Simulation summary

formula; symmetry; system; theory; result; lab value
RhGe2Se6; P-31m; -; r²SCAN; "calculated density 6.05 g/cm3; formation energy with respect to competing phases 69 meV/atom; cohesive energy 3.47 eV atom⁻¹; density of states at the Fermi level 0.43 per eV per atom"; -
Rb4Tl4BaO5; I4/m; -; r2SCAN+rVV10; average volume per atom 25.4 Å³/atom; -
NaGaH4; Ama2; -; r²SCAN; "calculated density 2.04 g/cm3; formation energy with respect to competing phases -28 meV/atom; cohesive energy 2.37 eV atom⁻¹"; -
HfTa2V6; P-3m1; -; GGA-PBE; compression modulus 176 GPa; -
shandite-type Co3InSnS2; -; -; r²SCAN; formation energy -0.33 eV atom⁻¹; -
chalcopyrite CuGaTe2; I-42d; -; HSE06; calculated minimum vertical gap between the valence and conduction bands 1.32 eV; band gap = 1.2 eV
TbAuGa; P63/mmc; -; r²SCAN; "calculated density 11.30 g/cm3; formation energy with respect to competing phases 40 meV/atom; density of states at the Fermi level 0.41 per eV per atom"; -
Cu2HgI4; I-42m; -; HSE06; calculated minimum vertical gap between the valence and conduction bands 1.63 eV; -
SrEuS2; R-3m; -; r2SCAN+rVV10; average volume per atom 26.1 Å³/atom; -
RbLi4NbO5; P-1; -; r²SCAN; calculated band gap 4.47 eV; -
VP2O7; P21; element: Li; the filling of voids (a learned potential's choice of filling); lithium uptake in atoms per formula unit 1; -
MoCo2B4; Immm; -; r²SCAN; compression modulus 322 GPa; -
LaCuOSe; P4/nmm; -; r2SCANh; calculated band gap 2.60 eV; band gap = 2.8 eV (direct)
Ag3Ni2F7; Cm; start: HSE06; spin-polarised G0W0@HSE06; separation between the conduction band edge and the lowest unoccupied d level in G₀W₀ starting from HSE06 2.51 eV; -
HB2O2; Fdd2; -; GGA-PBE; formation energy -1.48 eV atom⁻¹; -
Ca2Fe3O8; P-1; -; r²SCAN; "maximum atomic magnetic moment μ_max 2.95 Bohr magnetons; energy of the lowest non-ferromagnetic order relative to the ferromagnetic state -88 meV per magnetic atom"; -